Calculated properties

Crystal & Symmetry & Case & Method & Remark & Result & lab value \\
\hline
monoclinic ZrHfO$_{4}$ & Pc, #7 & at 2.5 GPa & PBE & - & theoretical min. direct gap 3.858 eV & - \\
ZrTaNb2N4 & Pmm2 & -3% biaxial strain in the (001) plane, other dimensions held & PBEsol & - & density of electronic states g(E) within roughly 0.2 eV on either side of the Fermi level 0.300 states/eV per atom; elastic strain energy 51.12 meV/atom; direction-averaged in-plane stress σ$_{ip}$ (positive for tension) -27.02 GPa & - \\
tetragonal MoW$_{3}$O$_{12}$ & P4mm, #99 & - & PBEsol & - & cell volume per atom 13.9 Å³/atom & - \\
wurtzite ZnTe & P63mc & +1.6% biaxial strain in the (0001) plane & PBE & doubtful & average electronic part of the relative permittivity 8.914 & unstrained ZnTe (F-43m): electronic permittivity = 7.28 (300 K) \\
Cd4S3Te & P3m1 & - & PET-MAD-S 1.6 (machine-learned potential) & - & cell volume per atom 27.5 Å³/atom & - \\
orthorhombic In$_{8}$P$_{7}$As & Fmm2, #42 & - & LAK & doubtful: it includes the strain energy of another functional's geometry & enthalpy of formation -0.45 eV per atom & - \\
hexagonal HfN & P6$_{3}$/mmc, #194 & at 5 GPa, started as NiAs type & PET-MAD-S 1.6 (machine-learned potential) & - & enthalpy difference with respect to the P63/mmc structure 367.9 meV/atom & - \\
cubic PtP$_{2}$ & Pa$\bar{3}$, #205 & on the lattice of PtAs2 & PET-OMAD-S (machine-learned potential) & - & G$_{VRH}$ 83.76 GPa; Hill Young's modulus E$_{H}$ 189.0 GPa; stiffness matrix element C11 219.4 GPa; stiffness matrix element C12 17.33 GPa; stiffness matrix element C44 73.88 GPa; Poisson's ratio (Hill) 0.128 & - \\
tetragonal NiLi$_{2}$H$_{4}$ & I4/mmm, #139 & on the lattice of Li2PdH4 & MACE-MPA-0+D3(BJ) (machine-learned potential) & - & stiffness matrix element C44 5.85 GPa; Poisson's ratio (Hill) 0.263 & - \\
Co2NiSi6 & Immm & +0.5% uniaxial strain along [001] & PBEsol & - & theoretical band gap 0.00 eV & - \\
Au & Fm-3m & - & WC & - & cell volume per atom 17.1 Å³/atom & volume = 16.96 Å³/atom (diffraction) \\
hexagonal Os$_{2}$Sc & P6$_{3}$/mmc, #194 & +1% uniaxial strain along [1-100] & PBE & - & density of electronic states g(E) within roughly 0.4 eV on either side of the Fermi level 0.932 states/eV per atom & - \\
tetragonal rutile SnO$_{2}$ & - & +3% biaxial strain in the (001) plane, other dimensions held & rigid-ion Morse (force field) & without LO-TO splitting & top zone-centre optical mode 775 cm-1 & unstrained SnO2 (rutile, P42/mnm): highest zone-centre phonon = 779.5 cm⁻¹ (powder, 80 K, Raman spectroscopy) \\
orthorhombic NbHf$_{2}$IrO$_{8}$ & Cmm2, #35 & +1.2% uniaxial strain along [100] & LDA & doubtful & electron effective mass m* 0.61 mₑ & - \\
BaZrNi8Sn2 & Cmmm & -2.25% uniaxial strain along [100], other dimensions held & PBE & - & mean nearest-neighbour (NN) spacing 2.537 angstrom; minimum first-shell distance around Zr 2.761 angstrom; longest Zr–neighbour distance in the first coordination sphere 3.275 angstrom & - \\
monoclinic Sn$_{3}$Ge$_{7}$C$_{2}$ & Cm, #8 & - & rSCAN & doubtful: it includes the strain energy of another functional's geometry & enthalpy of formation 0.47 eV per atom & - \\